compound, symmetry, system, functional, remark, result, measured
Sc2NbSbO8, No. 65, -, r2SCAN, -, mean electron mass 0.82 m_e, -
In7GaSe4S4, No. 156, (0001) plane strained biaxially by +3%, r²SCAN+D3(BJ), -, volume 28.4 Å³/atom, -
MnRh2In4, P4/mmm, -, r²SCAN+rVV10, -, volume 18.5 Å³/atom, -
V4IrNi3, R-3m, at 4.5 GPa, PBEsol+DMFT, -, largest lasting moment of a d shell in the paramagnet 0.715 μB; largest instantaneous moment of a d shell 2.044 μB; mass enhancement of the quasiparticles 1.563, -
Al2Se3, Imm2, -, MACE-MPA-0 (machine-learned potential), -, volume 25.7 Å³/atom, Al2Se3 (Cc): volume = 24.63 Å³/atom (diffraction)
Nb5W4Co, No. 123, (100) plane strained biaxially by +3%, HSE06, not the ground state; doubtful, computed band gap 0.00 eV, -
TaNb3Co4P4, Pm, at 6 GPa, optB88-vdW, -, density of states within about 0.4 eV of the Fermi level 0.692 states/eV per atom, -
ScMnRh2, No. 123, -, PET-OMat-S (machine-learned potential), -, energy of formation -0.63 eV/atom, -
SnGe3Se3Te, No. 6, "[010], [100] shear strain component = +3.38%", LDA, doubtful: the gap is so narrow that the bands may be inverted, mean electron mass 0.15 m_e, -
Cd5SSe4, No. 87, -, HSE06, doubtful: it includes the strain energy of another functional's geometry, energy of formation -0.59 eV/atom, -
Tl2TeCl4Br2, No. 139, at the lattice parameters of Cs2TeCl4Br2, HSE06, -, computed band gap 3.08 eV, -
Ca2Ir4InGe3, P-4m2, -, r2SCAN, -, volume 18.7 Å³/atom, -